Simulation summary

rev-vdW-DF2 predicts that W3ReS2Se6 (space group P3m1) has an atomic volume of 20 Å³/atom.

DFT-PBEsol predicts that Cd6Se3TeS2 (space group P2) has an atomic volume of 25 Å³/atom.

DFT-PBE gives In2GaAs3 (space group Imm2) (+2% biaxial strain in the (001) plane) an atomic volume of 28 Å³/atom.

DFT-PBE gives HfSiO4 (space group F-43m) an atomic volume of 24 Å³/atom. In experiments on HfSiO4 (I41/amd), the volume is 10.73 Å³/atom (diffraction).

PET-MAD-S 1.6 (machine-learned potential) predicts that PbCdS2 (space group R-3m) has an atomic volume of 23 Å³/atom.

Tersoff (force field) gives SiO2 (space group Ima2) (-0.75% uniaxial strain along [100]) an atomic volume of 19 Å³/atom. Measurements on unstrained SiO2 (P3221) find a volume of 12.55 Å³/atom (diffraction).

rev-vdW-DF2 predicts that InNaO (space group P4/mmm) (+2% biaxial strain in the (001) plane) has an atomic volume of 18 Å³/atom.

DFT-PBE predicts that GeBi2STe3 (space group Imm2) has an atomic volume of 33 Å³/atom.

MACE-MPA-0 (machine-learned potential) predicts that Ta4Co7Cu (space group C2/m) (-1% biaxial strain in the (100) plane) has an atomic volume of 13 Å³/atom.

PET-MAD-S 1.6 (machine-learned potential) predicts that η2-AlCu (space group C2/m) (+1.2% uniaxial strain along [001]) has an atomic volume of 14 Å³/atom. As measured, unstrained AlCu (C2/m) has a volume of 14.03 Å³/atom (diffraction).

DFT-PBEsol predicts that CdZnSe2 (space group R3m) (+3% biaxial strain in the (0001) plane) has an atomic volume of 26 Å³/atom.

rigid-ion Morse (force field) predicts that ordered Sn0.75Ge0.25O2 (space group Cmmm) has an atomic volume of 11 Å³/atom.

DFT-PBEsol gives Pd2Au3In2Si3 (space group P2/m) an atomic volume of 18 Å³/atom.

DFT-PBE gives MgZnO2 (space group Pm) (-1% biaxial strain in the (010) plane) an atomic volume of 12 Å³/atom.

PET-OMat-S+D3(BJ) (machine-learned potential) predicts that 4H-ZnS (space group P6_3mc) (-0.8% biaxial strain in the (10-10) plane) has an atomic volume of 19 Å³/atom. When unstrained ZnS (4-layer polytype, P63mc) is measured, the volume is 19.81 Å³/atom (diffraction).

SevenNet-0 (machine-learned potential) predicts that ordered Mo0.5W0.5O3 (space group P4mm) (-2.4% biaxial strain in the (001) plane) has an atomic volume of 14 Å³/atom.

DFT-r2SCAN predicts that TiTaNbN3 (space group Imm2) (+0.5% uniaxial strain along [010]) has an atomic volume of 10 Å³/atom.

DFT (LDA) gives elpasolite Cs2LiYCl6 (space group Fm-3m) an atomic volume of 26 Å³/atom. In the lab, it shows a volume of 28.82 Å³/atom (diffraction).

SevenNet-l3i5 (machine-learned potential) gives MoSiC2 (space group P6_3mc) (+2% biaxial strain in the (0001) plane) an atomic volume of 12 Å³/atom.

GFN1-xTB (tight binding) gives TiMoS3Se (space group P3m1) (+1.5% biaxial strain in the (0001) plane) (remark: doubtful: it relaxed to a cell whose proportions differ from the given one's by over 8%) an atomic volume of 19 Å³/atom.

PET-OMat-S (machine-learned potential) gives fct CoPt (at 3 GPa) an atomic volume of 13 Å³/atom. When CoPt (P4/mmm) at ambient pressure is measured, the volume is 13.34 Å³/atom (diffraction).

DFT-PBE predicts that NbP (space group I4_1md) (+0.8% biaxial strain in the (001) plane) has an atomic volume of 16 Å³/atom.

DFT-PBEsol predicts that CoAgAl2 (space group P4/mmm) (-1% biaxial strain in the (001) plane) has an atomic volume of 14 Å³/atom.

GFN1-xTB (tight binding) gives 2H-WSe2 (-1.2% uniaxial strain along [0001]) an atomic volume of 19 Å³/atom. Experimentally, unstrained WSe2 (P63/mmc) has a volume of 20.26 Å³/atom (diffraction).

PW91 predicts that chalcopyrite CuInSe2 (space group I-42d) has an atomic volume of 25 Å³/atom. Experimentally, CuInSe2 (I-42d) has a volume of 24.26 Å³/atom (diffraction).

MACE-MPA-0 (machine-learned potential) predicts that Hf9W4S (space group P6_3/mmc) (+1% biaxial strain in the (0001) plane) has an atomic volume of 20 Å³/atom.

MACE-MPA-0 (machine-learned potential) predicts that TaNbCr3Mn (space group R3m) has an atomic volume of 14 Å³/atom.

DFT-PBEsol gives BiSbS4 (space group P-6m2) an atomic volume of 22 Å³/atom.

r²SCAN+D3(BJ) predicts that orthorhombic SiSe2 (space group Ibam) (-0.75% biaxial strain in the (001) plane) has an atomic volume of 28 Å³/atom. As measured, unstrained SiSe2 (Ibam) has a volume of 28.25 Å³/atom (diffraction).

rev-vdW-DF2 gives AlB5N3P3 (space group P3m1) an atomic volume of 10 Å³/atom.

DFT-PBEsol predicts that Zr2Ti2Si3Ge (space group Pm) has an atomic volume of 16 Å³/atom.

EAM (force field) gives Au3Pd2Cu2Al2 (space group P3m1) (+0.75% uniaxial strain along [0001]) an atomic volume of 16 Å³/atom.